1. Mo4S3Se3Te2 in Pm: HSE calculated maximum gap around the Fermi energy 1.028 eV, calculated energy gap between occupied and unoccupied states 1.028 eV
2. TiHfGe2Si2 in C2, (100)-oriented surface, t_film = 4.3 Å: MACE-MPA-0 (machine-learned potential) specific surface energy 1.21 J/m²
3. NaH2As3O9 in P-1: GGA-PBEsol cell parameter a 7.248 Å, unit cell dimension b 7.563 Å, c lattice constant 7.947 Å; vs experimental value: a = 7.167, b = 7.575, c = 7.85 Å (diffraction structure determination, on the paper's own axes)
4. Ni2GeNb in Pmmn, (100)-oriented surface, t_film = 4.0 Å: GGA-PBEsol calculated VBM–CBM gap 0.00 eV
5. InBr, sheet: BLYP ionization energy 5.09 eV
6. L10 NiPt in P4/mmm, (110) surface, 15.4 Å film: DFT-LDA (remark: doubtful: it includes the strain energy of another functional's geometry) specific surface energy 2.90 J/m²
7. Si8Ge3C3Sn2 in P3m1: r²SCAN volume 18.5 A^3/atom
8. Ag8Na3KS6 in Cm: PET-OMAD-S (machine-learned potential) Voigt–Reuss–Hill shear modulus 13.98 GPa, aggregate Young's modulus Y (VRH) 37.55 GPa, highest zone-center phonon frequency of the computed cell 278.3 1/cm, enthalpy of mixing ΔH_mix from the C2/m end members K2Ag4S3 and Na2Ag4S3 2.627 meV/atom, νH 0.343, speed of sound (longitudinal, polycrystalline) 3.322 km s⁻¹
9. AlGaN2 in P3m1, (11-20)-oriented surface, t_film = 6.3 Å: DFT-LDA (remark: doubtful: it includes the strain energy of another functional's geometry) specific surface energy 2.18 J/m²
10. Ga3P2Sb in I-4m2, Ga_P⁰, 30-atom supercell, referenced to the pure elements: PET-OMat-S (machine-learned potential) ΔEf 1.68 eV
11. La2Zn17 in R-3m, Hf substituting for La, 1 in 4: r²SCAN cell parameter a 8.935 Å, c lattice constant 13.04 Å, average distance from the dopant site to its 19 nearest neighbors 3.232 Å, change in cell volume per atom -2.813 %
12. 2H-AlP, (10-10)-oriented surface, t_film = 16.7 Å: r2SCAN+rVV10 calculated minimum direct band gap 2.270 eV; vs experimental value: bulk AlP (F-43m): smallest direct gap 3.62 eV
13. GeBiTe2 in P2/m, (110)-oriented surface, t_film = 12.3 Å: GGA-PBEsol (remark: doubtful) density of states within about 0.2 eV of the Fermi energy 0.240 states/eV per atom
14. NiMoSi in F-43m, (110)-oriented surface, t_film = 9.8 Å: PET-OMat-S (machine-learned potential) specific surface energy 1.62 J/m²
15. TaNb2 in Fmmm: LDA (VWN) density of states within about 0.2 eV of the Fermi energy 1.476 states/eV per atom, average vF 4.652 10⁵ m/s
16. MgCdCl4 in C2/m, freestanding sheet, 5L: PBE+D3(BJ) electron band mass 0.41 m0
17. orthorhombic PbCsBr3 in Pnma, (010)-oriented surface, t_film = 6.8 Å: HSE calculated minimum direct band gap 4.423 eV
18. Zn4S3O in P-43m: SevenNet-0 (machine-learned potential) volume 18.0 A^3/atom
19. TiTaRu2 in P4/mmm, (110) surface, 4.3 Å film: r²SCAN (remark: doubtful) density of states within about 0.2 eV of the Fermi energy 0.727 states/eV per atom
20. Ta2O5 in Cmmm: GGA-PBE volume 14.1 A^3/atom; vs experimental value: Ta2O5 (Pmmm): volume 12.73 Å³/atom (diffraction)
21. m-GaTe, freestanding sheet, 2L: HSE06@PBE ionization energy 5.20 eV; vs experimental value: GaTe (C2/m): ionisation energy 4.95 eV
22. Cd3S2Se in P3m1: GGA-PBEsol cell parameter a 4.182 Å, c lattice constant 20.52 Å
23. orthorhombic tridymite (SiO2) in C2221, (110)-oriented surface, t_film = 13.2 Å: GGA-PBE mean nearest-neighbour distance 1.603 Å, separation of the film's two opposite outermost atomic planes 12.00 Å, smallest interatomic separation 1.545 Å
24. Al3Ga2As5 in I-4m2, (100)-oriented surface, t_film = 8.1 Å: GGA-PBE specific surface energy 0.65 J/m²
25. corundum-type In2O3, (0001)-oriented surface, t_film = 7.3 Å: GGA-PBEsol specific surface energy 1.13 J/m²
26. Fe2CoPt3Ni2 in Fmm2: GGA-PBEsol density of states within about 0.4 eV of the Fermi energy 0.950 states/eV per atom, degree of spin polarisation around EF -48.43 %, maximum local spin moment 2.851 μB, enthalpy of mixing ΔH_mix from the Pmm2 end members FePt2Ni and FeCo2Ni -1.435 meV/atom
27. Cd4SSeTe2 in R3m, (11-20)-oriented surface, t_film = 8.8 Å: GGA-PBEsol E_vac − E_CBM 4.14 eV
28. Al2Ru in P-3m1: PET-OMat-S (machine-learned potential) volume 15.1 A^3/atom
29. Ag in Fm-3m: r²SCAN volume 17.3 A^3/atom; vs experimental value: volume 17.06 Å³/atom (diffraction)
30. CuBa2HgO4 in P4/mmm, Au_Cu, substituted fraction x = 1/4: GGA-PBE density of states within about 0.4 eV of the Fermi energy 0.090 states/eV per atom
31. Li2CdGeSe4 in I-42m, Zn substituting for Cd, 1 in 5: PBEsol+D3(BJ)-ATM ΔE_sub -0.08 eV
32. ReVB4 in P-6m2: GGA-PBE density of states within about 0.4 eV of the Fermi energy 0.299 states/eV per atom